{"formula": "Cs2NaInI6", "sg": "Fm-3m", "xc": "r2SCAN + SOC", "spin splitting of the valence band [meV]": 0.00, "α (VB spin splitting) [eV Å]": 0.00, "spin splitting of the conduction band [meV]": 0.00, "conduction band spin splitting parameter α_c [eV Å]": 0.00}
{"formula": "tetragonal Pd6GaAl2", "sg": "P42/mnm", "xc": "r2SCAN", "imaginary part of the interband dielectric function at 3 eV": 8.8, "imaginary part of the interband dielectric function at 5 eV": 5.4}
{"formula": "tetragonal LaRh3As", "sg": "I4mm", "xc": "r2SCAN", "magnitude of the As quadrupole coupling constant [MHz]": 65.0, "highest nuclear quadrupole resonance frequency of arsenic [MHz]": 32.5}
{"formula": "ScMgAu2Ga2", "sg": "P-3m1", "xc": "r2SCAN", "imaginary part of the interband dielectric function at 3 eV": 15, "imaginary part of the interband dielectric function at 5 eV": 6.7}
{"formula": "tetragonal Fe4Pd15Bi", "sg": "P4/mmm", "xc": "r2SCAN", "orbital-resolved DOS at E_F for Fe 3d (eV⁻¹ per Fe atom)": 0.44, "orbital-resolved DOS at E_F for Pd 4d (eV⁻¹ per Pd atom)": 0.33, "orbital-resolved DOS at E_F for Bi 6s (eV⁻¹ per Bi atom)": 0.018, "orbital-resolved DOS at E_F for Bi 6p (eV⁻¹ per Bi atom)": 0.40}
{"formula": "orthorhombic La3B2N4", "sg": "Immm", "xc": "r2SCAN", "plasma frequency ω_p [eV]": 2.45, "square root of the mean-square Fermi velocity [×10⁵ m/s]": 5.28, "resistivity–mean free path product (ρλ) [×10⁻¹⁶ Ω m²]": 45.0, "smallest intraband plasma frequency [eV]": 1.82, "maximum plasma frequency [eV]": 2.94, "ρλ product along the best axis [×10⁻¹⁶ Ω m²]": 32.5}
{"formula": "orthorhombic YScS3", "sg": "Pnma", "xc": "r2SCAN shifted to the HSE06 gap", "E_onset (direct absorption, α = 1/μm) [eV]": 3.08, "computed optical absorption onset relative to E_g [eV]": 0.32, "E_onset (direct absorption, α = 10/μm) [eV]": 3.34, "linear absorption coefficient (direct transitions, 589 nm) [per μm]": 0.00, "ideal PCE at 0.5 μm absorber thickness (direct transitions only) [%]": 3.6}
{"formula": "orthorhombic NaNiPdO4", "sg": "Imma", "xc": "r2SCAN+U", "magnetization M [Bohr magnetons per atom]": 0.1}
{"formula": "Tl2TeCl6", "sg": "Fm-3m", "xc": "GW (G₀W₀@r2SCAN)", "computed VBM–CBM gap [eV]": 4.0}
{"formula": "tetragonal MoSi", "sg": "P4/nmm", "xc": "r2SCAN", "optical dielectric constant (real part, 633 nm)": 9.1, "ε_2 at 633 nm": 30}
{"formula": "tetragonal BaWS4", "sg": "I41/a", "xc": "r2SCAN+rVV10", "ρ_calc [g/cm3]": 4.42}
{"formula": "monoclinic SrCeAlS4", "sg": "P21/m", "xc": "r2SCAN shifted to the HSE06 gap", "refractive index at 589 nm for light polarized at 14° to b": 2.17, "index of refraction at 589 nm for light polarized 48° from the c-axis": 2.19, "589 nm refractive index along an indicatrix axis inclined at 29° to a": 2.21}
{"formula": "LaAlGe", "sg": "P63/mmc", "xc": "r2SCAN", "V_zz(Al) [×10²¹ V/m²]": -0.88, "Al-site field-gradient asymmetry parameter": 0.00, "magnitude of the Al quadrupole coupling constant [MHz]": 3.12, "highest nuclear quadrupole resonance frequency of aluminum [MHz]": 0.936, "V_zz(Ge) [×10²¹ V/m²]": -2.75, "Ge-site field-gradient asymmetry parameter": 0.00}
{"formula": "orthorhombic La4SnSbN", "sg": "Cmcm", "xc": "r2SCAN+rVV10", "electronic density of states N(E_F) with SO coupling [per eV per atom]": 0.47}
{"formula": "orthorhombic FeNi2", "sg": "Cmcm", "xc": "r2SCAN", "magnetization M [Bohr magnetons per atom]": 1.5, "experimental value": "FeNi2 (alloy, Fm-3m): saturation moment per atom 1.444 μB (2 K, SQUID)"}
{"formula": "triclinic AgTiF6", "sg": "P-1", "xc": "r2SCAN", "shear modulus G [GPa]": 14.5, "Young modulus [GPa]": 35.1, "ν": 0.21, "ρ_calc [g/cm3]": 4.04, "bulk modulus under hydrostatic loading [GPa]": 17.9, "elastic anisotropy (universal index)": 7.2}
{"formula": "orthorhombic Cs2NaScP2", "sg": "Ibam", "xc": "r2SCAN+rVV10", "V_zz(P) [×10²¹ V/m²]": 2.90, "P-site field-gradient asymmetry parameter": 0.18}
{"formula": "tetragonal FeRh4Zn2Si", "sg": "P4/mmm", "xc": "r2SCAN", "incompressibility [GPa]": 221}
{"formula": "monoclinic RbZnSnCl5", "sg": "C2/c", "xc": "r2SCAN+rVV10", "number of electrons in occupied 5p states per Sn atom": 1.3, "number of electrons in occupied 3p states per Cl atom": 5.6, "occupied Cl 3p band centre relative to the VBM [eV]": -2.83}
{"formula": "monoclinic Ag3ScF7", "sg": "Cm", "xc": "r2SCAN", "volume per atom [Å³ per atom]": 14}
{"formula": "cubic Li2Pt3B", "sg": "P4332", "xc": "r2SCAN", "plasma frequency ω_p [eV]": 3.09, "square root of the mean-square Fermi velocity [×10⁵ m/s]": 4.20, "resistivity–mean free path product (ρλ) [×10⁻¹⁶ Ω m²]": 23.5}
{"formula": "trigonal CsFe(SO4)2", "sg": "P-3m1", "xc": "r2SCAN+U", "distance to the convex hull [meV/atom]": 28, "ρ_calc [g/cm3]": 3.22}
{"formula": "rhombohedral Y8PtTe4Se3", "sg": "R-3m", "xc": "r2SCAN+rVV10", "orbital-resolved DOS at E_F for Y 4d (eV⁻¹ per Y atom)": 0.58, "orbital-resolved DOS at E_F for Pt 5d (eV⁻¹ per Pt atom)": 0.050, "orbital-resolved DOS at E_F for Te 5s (eV⁻¹ per Te atom)": 0.004, "orbital-resolved DOS at E_F for Te 5p (eV⁻¹ per Te atom)": 0.080, "orbital-resolved DOS at E_F for Se 4p (eV⁻¹ per Se atom)": 0.039}
{"formula": "monoclinic NbRh2Pt6", "sg": "C2/m", "xc": "r2SCAN", "volume per atom [Å³ per atom]": 15}